First-principles data

Q: What does MACE-MPA-0+D3(BJ) (machine-learned potential) give for ZnSiO3 (C2/m)?
A: The wavenumber of the lowest-lying optical phonon at the Brillouin zone centre (negative if imaginary) is 89.84 1/cm.

Q: What does SevenNet-0 (machine-learned potential) give for Ga4Sb3P (P-43m)?
A: The volume per atom is 27 Å3/atom.

Q: What does PET-OMAD-S (machine-learned potential) give for Hf2SnSiO8 (I-4m2) (+1.5% biaxial strain in the (001) plane)?
A: The volume per atom is 12 Å3/atom.

Task: estimate the GLLB-SC result for RbPb2Cl5 (I4/mcm) (3 GPa).
Answer: directional harmonic mean hole mass ⟨1/mh*⟩⁻¹ 1.520 m_0

Task: estimate the DFT-PBE result for wurtzite MgO (P63mc).
Answer: calculated direct band gap 3.084 eV
As measured, MgO (Fm-3m) has a band gap of 7.8 eV.

Q: What does DFT-PBE give for TiSiO4 (Cmmm) (+1% uniaxial strain along [001])?
A: The first-shell Si bond distance (max.) is 1.831 Å and the average strain perpendicular to the loading direction is -0.315 %.

Task: estimate the DFT-PBEsol result for LiAgIn2S4 (I-4) (keeping the LiAgIn2Se4 lattice).
Answer: mean nearest-neighbor separation 2.560 Å and ⟨dNN⟩ (S site, 4-fold coordination) 2.584 Å

Q: What does BLYP give for Nb?
A: The volume per atom is 19 Å3/atom.
Experiment gives Nb (Im-3m) a volume of 18.07 Å³/atom (diffraction).

Q: What does DFT-PBE give for ZrTiO4 (Pmmn)?
A: The volume per atom is 11 Å3/atom.

Task: estimate the DFT-PBEsol result for CSiO4 (I41md).
Answer: directional harmonic mean hole mass ⟨1/mh*⟩⁻¹ 2.105 m_0

Task: estimate the vdW-DF result for In4AuSb5 (R3m).
Answer: density of states N(E) averaged over approximately EF ± 0.2 eV 0.486 states/eV per atom

Task: estimate the HSE06@PBE result for Ga3P2As (Cc).
Answer: calculated energy gap 2.1 eV

Task: estimate the DFT-PBEsol result for Hf4ZrN5 (R-3m) (6 GPa).
Answer: volumetric change -1.987 %

Task: estimate the DFT-PBEsol result for Pb6S3Se2Te (P2/m) (-3% uniaxial deformation along [100], cell otherwise fixed).
Answer: strain energy Es 7.834 meV/atom and uniaxial stress σ (positive in tension) -3.045 GPa

Q: What does vdW-DF give for RuCo (Pm)?
A: The density of states N(E) averaged over approximately EF ± 0.2 eV is 1.364 states/eV per atom, the spin polarisation near the Fermi level is -9.03 % and the maximum atom-resolved spin moment is 1.348 Bohr magnetons.

Q: What does PET-OMAD-S (machine-learned potential) give for cubic perovskite CaZrO3?
A: The volume per atom is 14 Å3/atom.
Measurements on CaZrO3 (Pm-3m) find a volume of 12.99 Å³/atom (diffraction).

Task: estimate the DFT-PBEsol result for TiSiCSn (Pmm2).
Answer: volume per atom 17 Å3/atom

Task: estimate the DFT-PBEsol result for a sheet of Ge4NH4Br (remark: doubtful).
Answer: ionization potential 4.6 eV

Q: What does DFT-PBEsol give for MgZn2SeTe2 (Cm) (remark: without LO-TO splitting)?
A: The highest optical phonon frequency at Γ is 299 1/cm.

Task: estimate the DFT-PBE result for Al6Se7 (P2_1/m) ((100)-plane biaxial strain: +1%).
Answer: first-shell Se bond distance (max.) 2.755 Å and out-of-plane strain ε⊥ for the (100) orientation -0.579 %

Task: estimate the DFT (LDA) result for Ge2As2Te5 (P-3m1) (1 GPa) (remark: doubtful: the gap is so narrow that the bands may be crossed or inverted).
Answer: calculated direct band gap 0.138 eV

Q: What does DFT-PBE give for cubic K2SnBr6 (Fm-3m) (on the lattice of K2SeBr6)?
A: The electron band mass is 0.29 m_0.

Task: estimate the DFT-r2SCAN result for WMoS6 (Cmmm).
Answer: density of states N(E) averaged over approximately EF ± 0.4 eV 0.522 states/eV per atom

Task: estimate the SevenNet-0 (machine-learned potential) result for Pb2HfRuO6 (I4mm).
Answer: E_f -1.8 eV/atom

Task: estimate the PBE+D3(BJ) result for WSSe (P-3m1) (remark: without LO-TO splitting).
Answer: highest optical phonon frequency at Γ 421 1/cm
In experiments on WSSe (Janus 2H-type monolayer, P3m1), the highest zone-centre phonon is 423 cm⁻¹ (monolayer, 10 K, Raman).

Task: estimate the SevenNet-l3i5 (machine-learned potential) result for SrAg2 (Imma) ((001)-plane biaxial strain: +1%).
Answer: volume per atom 27 Å3/atom
Experimentally, unstrained SrAg2 (Imma) has a volume of 25.57 Å³/atom (diffraction).

Task: estimate the DFT-PBE result for PbSnSSe (R3m) (remark: without LO-TO splitting).
Answer: highest optical phonon frequency at Γ 181 1/cm

Q: What does DFT-HSE06 give for Hf2SSe3 (P3m1) (under biaxial strain of +2% in the (0001) plane, other dimensions fixed)?
A: The calculated direct band gap is 2.101 eV.
In the lab, unstrained Hf2SSe3 (alloy, P-3m1) shows a band gap of 1.35 eV (300 K, optical absorption edge).

Task: estimate the DFT-PBEsol result for TaNbO5 (P2/m) ((001)-plane biaxial strain: -1.2%) (remark: doubtful).
Answer: directional harmonic mean hole mass ⟨1/mh*⟩⁻¹ 4.513 m_0

Q: What does DFT-PBEsol give for Pt?
A: The elastic modulus C44 is 76.56 GPa, the ν_VRH is 0.395, the polycrystalline longitudinal elastic wave velocity vl is 4.184 km s⁻¹, the transverse acoustic velocity vT in polycrystalline form is 1.746 km s⁻¹ and the θD from the mean sound velocity is 238.3 K.
As measured, it has a C44 of 76 GPa (fcc), a Poisson's ratio of 0.39 (298 K), a longitudinal speed of sound of 3.96 km/s (polycrystal, 293 K), a transverse speed of sound of 1730 m/s (293 K) and a Debye temperature of 240 K (compiled low-temperature limit).

Q: What does DFT-PBEsol give for YSc4N5 (R-3m) (under biaxial strain of +1.6% in the (10-10) plane, other dimensions fixed)?
A: The mean nearest-neighbor separation is 2.275 Å, the shortest Y nearest-neighbour distance is 2.372 Å and the first-shell Y bond distance (max.) is 2.380 Å.

Q: What does DFT (LDA) give for Ge3Si (P-4m2) (+1.5% uniaxial strain parallel to [100])?
A: The calculated direct band gap is 0.492 eV.